In experiments on PtPb (P63/mmc), the volume is 21.49 Å³/atom (diffraction). At the r²SCAN level, PtPb (P63/mmc) shows an average volume per atom of 22.4 Å³ per atom. At the HSE level, orthorhombic CaPb<sub>15</sub>Zr<sub>16</sub>O<sub>48</sub> (Imm2, no. 44) shows an E<sub>form</sub> of -2.58 eV per atom. At the r2SCAN+rVV10 level, sulvanite copper niobium sulfide shows a magnetic moment of 0.00 Bohr magnetons per atom. At the HSE level, Ta2Pt3Se8 (Pbam) shows a calculated band gap of 1.11 eV. At the a search for surface states (r2SCAN) level, monoclinic Cu<sub>2</sub>ZnSiTe<sub>2</sub>S<sub>2</sub> (C2, no. 5) (face: (3 0 -1)) shows a calculated band gap at the surface of 0.42 eV. According to r²SCAN, a neutral v<sub>K</sub> center in monoclinic K<sub>3</sub>Au<sub>3</sub>Ga (C2/m, no. 12) has a change in total cell magnetization due to one vacancy of 0.00 μ_B. At the r2SCAN+rVV10 level, AgBi4S7 (Cm) shows an E<sub>form</sub> of -0.35 eV per atom. According to r²SCAN, the L21 Co<sub>2</sub>MnSb (110) surface has a r2SCAN-calculated adsorption energy E<sub>ads</sub> for CO of -2.13 eV, a C adsorption energy (r2SCAN) of 1.69 eV and a r2SCAN adsorption energy of C relative to that of CO of 3.82 eV. At the r²SCAN level, monoclinic Ba<sub>2</sub>Bi<sub>2</sub>O<sub>5</sub> (P2<sub>1</sub>/c, no. 14) shows an average volume per atom of 18.9 Å³ per atom. At the the study of a defect (r2SCAN, against HSE06's band edges, with one trapped carrier's self-interaction removed) level, a Cd<sub>Sc</sub> center in monoclinic YSc<sub>3</sub>O<sub>6</sub> (P2<sub>1</sub>/m, no. 11) shows a defect formation energy for a midgap Fermi level, minimized over the allowed atomic chemical potentials of 0.20 eV. At the r2SCAN+rVV10 level, the orthorhombic Hf<sub>3</sub>SiO (130) surface (Cmcm, no. 63) shows an E<sub>surf</sub> of 1.85 J m⁻². At the G0W0 with spin-orbit coupling level, calcite-type gallium orthoborate shows a calculated band gap of 7.27 eV. According to r2SCAN+rVV10, SnIr2O6 (C2/m) has an E<sub>form</sub> of -1.15 eV per atom. According to r2SCAN+rVV10, monoclinic BaSn<sub>3</sub>S<sub>4</sub> (Pm, no. 6) has a density ρ of 4.89 g/cc, an energy relative to competing phases of 43 meV per atom and an E<sub>coh</sub> of 4.11 eV per atom. At the r²SCAN level, Li3Ni4Sn2 (P-3m1) shows a shear modulus of 33 GPa and an E-modulus of 89 GPa. Experiment gives Bi2S3 (Pnma) a bulk modulus of 36.6 GPa. According to r2SCAN+rVV10, bismuthinite (bismuth sulphide) has a bulk elastic modulus of 36 GPa. According to r²SCAN, a neutral v<sub>O</sub> center in orthorhombic Al<sub>2</sub>Mo<sub>3</sub>O<sub>12</sub> (aluminium molybdate) (Pbcn, no. 60) (O-rich) has a defect formation enthalpy ΔH<sub>f</sub> of 5.22 eV. In experiments on CdV2O6 (C2/m), the density is 4280 kg/m³, or 4.28 g/cm³. According to HSE, monoclinic CdV<sub>2</sub>O<sub>6</sub> (cadmium metavanadate) (C2/m, no. 12) has a calculated smallest valence-to-conduction band separation at the same k-point of 4.29 eV, a density ρ of 3.97 g/cc and an energy relative to competing phases of -17 meV per atom. According to RPBE, the hexagonal ZnTi<sub>3</sub>N<sub>2</sub> (10-10) surface (P6<sub>3</sub>/mmc, no. 194) has an O adsorption energy (RPBE) of -2.311 eV. According to r²SCAN, the rhombohedral PrMg<sub>2</sub>Ni<sub>8</sub>Pd (10-14) surface (R-3m, no. 166) has an E<sub>surf</sub> of 1.78 J m⁻². At the r2SCAN, Reuss's bound at 300 K level, Sc4Ga3Si (Pmm2) shows a bulk modulus in the Reuss approximation at room temperature from the r2SCAN meta-GGA of 84.6 GPa. According to r²SCAN, trigonal ZnGaPS (P3m1, no. 156) has an ion-clamped dielectric constant (r²SCAN) of 7.36. According to r²SCAN, rhombohedral Rh<sub>10</sub>GeAs<sub>4</sub> (R-3m, no. 166) has a density ρ of 10.09 g/cc, an energy relative to competing phases of 6 meV per atom, an E<sub>coh</sub> of 5.16 eV per atom and a DOS(E<sub>F</sub>) of 0.40 per eV per atom. According to r2SCAN+rVV10, the (001) surface of Ca4Ag3Zn (Pmm2) has an E<sub>surf</sub> of 0.65 J m⁻².